Computed values

r2SCAN meta-GGA gives rhombohedral HgHfF<sub>6</sub> [R-3, No. 148] an average volume per atom of 16.3 Å3/atom.
r2SCAN+U predicts that triclinic Ca<sub>8</sub>La<sub>8</sub>Co<sub>7</sub>Nb<sub>8</sub>VO<sub>48</sub> [P1, No. 1] has an average volume per atom of 12.4 Å3/atom.
r2SCAN meta-GGA gives monoclinic Sc<sub>30</sub>NS<sub>42</sub> [Pm, No. 6] (without spin polarization) an average volume per atom of 19.3 Å3/atom.
r2SCAN meta-GGA predicts that A15 V<sub>3</sub>Sn (without spin polarization) has an average volume per atom of 15.0 Å3/atom. In experiments on V3Sn (Pm-3n), the volume is 15.44 Å³/atom (diffraction).
r2SCAN meta-GGA gives tetragonal Sr<sub>5</sub>Ga<sub>3</sub> [I4/mcm, No. 140] an average volume per atom of 35.4 Å3/atom.
r2SCAN meta-GGA gives monoclinic Pa<sub>3</sub>Mn<sub>2</sub>Al<sub>3</sub> [C2/m, No. 12] an average volume per atom of 19.2 Å3/atom.
r2SCAN meta-GGA gives CdIn2GeAs4 [I-42m] an average volume per atom of 26.9 Å3/atom.
r2SCAN meta-GGA predicts that rhombohedral SmTh<sub>3</sub>N<sub>4</sub> [R-3m, No. 166] has an average volume per atom of 17.0 Å3/atom.
r2SCAN meta-GGA gives HfZr2N4 [Pnma] an average volume per atom of 12.1 Å3/atom.
r2SCAN meta-GGA gives Ba2LaTaO6 [C2/m] an average volume per atom of 16.2 Å3/atom.
r2SCAN meta-GGA gives Na2CdSiO4 [I-42m] an average volume per atom of 13.5 Å3/atom.
rev-vdW-DF2 predicts that monoclinic CaSnBr<sub>4</sub> [C2/m, No. 12] has an average volume per atom of 33.2 Å3/atom.